First-principles data

MgZn5O6 in Cm, no. 8, Cu at the Zn position (site 5 of 5), 1 out of 15 by HSE06+D3(BJ)-ATM -> theoretical maximum bandgap in the neighbourhood of the Fermi energy 2.753 eV, theoretical energy separation between the highest filled and lowest empty states 2.753 eV, net spin magnetization integrated over the cell 1 μB, maximum local spin moment 0.764 μB
AlInP2 in P-4m2 by CHGNet 0.3.0 (machine-learned potential) -> θD from elastic constants 178.3 K
Cs4Br3Cl in Im-3m by DFT-PBEsol -> ρ 4.496 g/cm³, mean nearest-neighbor separation 3.644 angstrom, a 8.415 angstrom, average distance from Br to its 8 nearest neighbors 3.644 angstrom, average distance from Cl to its 8 nearest neighbors 3.644 angstrom
PbWO4 in C2/c, no. 15, neutral W-on-Pb antisite defect, calculated in a cell of 24 atoms by DFT-HSE06 -> theoretical maximum bandgap in the neighbourhood of the Fermi energy 2.285 eV, theoretical energy separation between the highest filled and lowest empty states 0.830 eV, net spin magnetization integrated over the cell 2 μB, maximum local spin moment 1.730 μB [measured: undoped PbWO4 (I41/a): band gap 4.7 eV (thermoluminescence and photocurrent)]
HfZr5N6(010) in C2/m, no. 12, film thickness 14.5 Å by DFT-PBE -> workfunction 2.9 eV
ordered Hf0.25Zr0.75O2 in I-42m, no. 121, neutral Hf-on-Zr antisite defect (site 1 of 2), calculated in a cell of 24 atoms by MS2 -> theoretical maximum bandgap in the neighbourhood of the Fermi energy 4.515 eV, theoretical energy separation between the highest filled and lowest empty states 4.515 eV
Zr4TiCN4 in Immm by DFT-PBEsol -> heat of formation -1.7 eV/atom
fluorite CdF2(110) in Fm-3m, no. 225, film thickness 3.9 Å by DFT-PBEsol -> theoretical bandgap energy 3.1 eV [measured: bulk CdF2 (Fm-3m): band gap 8.0 eV (approximate value)]
MgLaGa in P31m, neutral Mg-on-La antisite, 27-atom cell by vdW-DF2 -> electronic DOS in a window of about ±0.4 eV centered on the Fermi energy 0.508 states/eV per atom
kesterite Cu2ZnSnSe4, neutral vacancy on the Cu sublattice (site 1 of 2), calculated in a cell of 32 atoms by DFT-PBE -> theoretical energy separation between the highest filled and lowest empty states 0.000 eV
Pd3Ga7 in Im-3m, neutral Ga-on-Pd antisite, 40-atom cell, Ga-rich by DFT-r2SCAN -> ΔEf 0.4 eV
Al2GaPAs2 in Imm2 by DFT-PBEsol -> a 3.960 angstrom, length of lattice vector b 11.88 angstrom, lattice parameter c 5.602 angstrom, ρ 3.836 g/cm³, mean nearest-neighbor separation 2.397 angstrom, average distance from Ga to its 4 nearest neighbors 2.418 angstrom
Li3GaAl2O6 in C2/m by DFT (LDA) -> theoretical Eg (direct) 5.314 eV
SrGa2Al2(010) in C2/m, no. 12, film thickness 8.8 Å by DFT-PBE -> workfunction 3.9 eV
D03 TaW3 by EAM (force field) -> average volume per atom 16 Å^3/atom
WCrSi4(100) in Cmmm, no. 65, film thickness 6.6 Å by DFT (LDA) (remark: doubtful) -> surface formation energy 2.4 J/m2
ordered Sc0.75Al0.25N in C2/m, no. 12, neutral vacancy on the N sublattice (next to 1 Al and 5 Sc), relative to the pure elements, supercell of 32 atoms by DFT-PBEsol -> ΔEf 3.5 eV
W2Mo(10-10) in P-3m1, no. 164, film thickness 7.7 Å by DFT (LDA) -> surface formation energy 3.9 J/m2
α-quartz GeO2(0001), film thickness 5.7 Å by PBE+D3 -> IP 8.1 eV
Hf6CN5 in C2/m by DFT-PBEsol -> average volume per atom 11 Å^3/atom
R8 Si(11-20), H-terminated 16.5 Å slab by DFT-PBE -> IP 4.4 eV
MnNiSe2 in R3m, no. 160, nanosheet, 1 ML by rev-vdW-DF2 -> mean nearest-neighbor separation 2.357 angstrom, geometric thickness (center to center of the outermost atoms) 3.311 angstrom, a 3.817 angstrom
spinel Mn2TiO4 in Fd-3m by rigid-ion Morse (force field) (remark: not the ground state) -> average volume per atom 12 Å^3/atom [measured: volume 11.67 Å³/atom (diffraction)]
In5P4Sb in R3m, (11-20) surface, 6.4 Å film by DFT-PBEsol -> theoretical bandgap energy 0.5 eV
PdNiSi2 in P2_1, no. 4 by WC (remark: doubtful: it includes the strain energy of another functional's geometry) -> heat of formation -0.4 eV/atom
rutile TiO2(001) in P4_2/mnm, no. 136, film thickness 4.4 Å by HSEsol -> E_vac − E_CBM 3.5 eV [measured: TiO2 (rutile, P42/mnm): electron affinity 3.9 eV (approximate)]
HfZrN2 in Pm, neutral Hf vacancy (site 3 of 3), 24-atom cell by DFT-r2SCAN -> average outward movement of the atoms coordinating the defect site 0.122 angstrom, largest displacement magnitude among host-lattice atoms 0.131 angstrom
ordered Hg0.5Zn0.5Te(11-20) in R3m, no. 160, film thickness 11.1 Å by DFT-r2SCAN -> IP 5.2 eV
Sb2Te3 in R-3m, no. 166, nanosheet, number of layers: 3 by PBE+D3(BJ) -> IP 4.6 eV
Al5Ga3B2As10 in R3m, no. 160 by PET-OMat-S (machine-learned potential) -> compression modulus 70 GPa
TiC, film with its surfaces parallel to the (001) planes, roughly 11 Å in thickness, outermost Ti sites occupied by V by DFT-PBEsol -> mean nearest-neighbor separation 2.035 angstrom, geometric thickness (center to center of the outermost atoms) 8.514 angstrom, first-neighbor distance from a substitutional site to the film's host atoms 1.902 angstrom
TiTaC2(11-20) in R-3m, no. 166, film thickness 4.6 Å by SevenNet-l3i5 (machine-learned potential) -> surface formation energy 3.2 J/m2